Zr3Hf3C2N2 in R3, 1/1 superlattice
functional: PBEsol
mean atomic volume: 14.3 Å³/atom

NbTaLi2O6 in R3, 2/2 superlattice
functional: PBE
mean atomic volume: 10.8 Å³/atom

RuSi2 in Fm-3m
functional: PBEsol
mean atomic volume: 14.9 Å³/atom

SnAg in R-3m
functional: PBEsol
mean atomic volume: 21.1 Å³/atom

ZrLu in P-3m1, 2/2 superlattice
functional: PBE
mean atomic volume: 25.9 Å³/atom

Ru4Zn2SnGe in P4/mmm, 2 + 2 superlattice
functional: PBEsol
mean atomic volume: 14.0 Å³/atom

Ga2In2AsSb3 in Pmm2
functional: MACE-MPA-0+D3(BJ) (machine-learned potential)
mean atomic volume: 30.1 Å³/atom

Rh in Fm-3m
functional: r2SCAN+rVV10
mean atomic volume: 13.7 Å³/atom
experimental value: volume 13.75 Å³/atom (diffraction)

orthorhombic SiS2
functional: r2SCAN+D3(BJ)
mean atomic volume: 24.3 Å³/atom
experimental value: volume 24.65 Å³/atom (diffraction)

Cd3ZnS2TeSe in Pm, 1 + 1 superlattice
functional: PBE
mean atomic volume: 27.8 Å³/atom

KInOSe in Pmm2
functional: PBE+D3
mean atomic volume: 26.2 Å³/atom

SnNiCuAg in Pm
functional: PBEsol
mean atomic volume: 14.8 Å³/atom

CoRhCrMn in P4/nmm, 1/1 superlattice
functional: PBEsol
mean atomic volume: 12.3 Å³/atom

Zn2Cd2TeSe2S in R3m, 1/1 superlattice
functional: LDA
mean atomic volume: 25.2 Å³/atom

Ba6PNBi2 in P-6m2, 2/2 superlattice
functional: PET-OMat-S+D3(BJ) (machine-learned potential)
mean atomic volume: 37.2 Å³/atom

Hg2Zn2SeSTe2 in P3m1, 2 + 2 superlattice
functional: PBEsol
mean atomic volume: 27.5 Å³/atom

BiLi2SbS4 in P4/mmm, 1/1 superlattice
functional: PBE+D3(BJ)
mean atomic volume: 20.2 Å³/atom

Y3SiGeF in Pmm2, 1 + 1 superlattice
functional: PBEsol
mean atomic volume: 22.9 Å³/atom

SnAlZr6 in Pm-3
functional: PET-OMat-S (machine-learned potential)
mean atomic volume: 21.8 Å³/atom

Hf2Zr2NbVN6 in P3m1, 2 + 2 superlattice
functional: PBE
mean atomic volume: 11.2 Å³/atom

SnGe3Se2S2 in Pm, 2 + 2 superlattice
functional: PET-OMat-S (machine-learned potential)
mean atomic volume: 24.0 Å³/atom

MnP-type PtGe
functional: MACE-MPA-0 (machine-learned potential)
mean atomic volume: 16.8 Å³/atom
experimental value: volume 16.08 Å³/atom (diffraction)

Ti2PdPtGeSi in Pmm2, 1 + 1 superlattice
functional: revTPSS
mean atomic volume: 16.9 Å³/atom

ZnMgO2 in P3m1
functional: PBEsol
mean atomic volume: 11.9 Å³/atom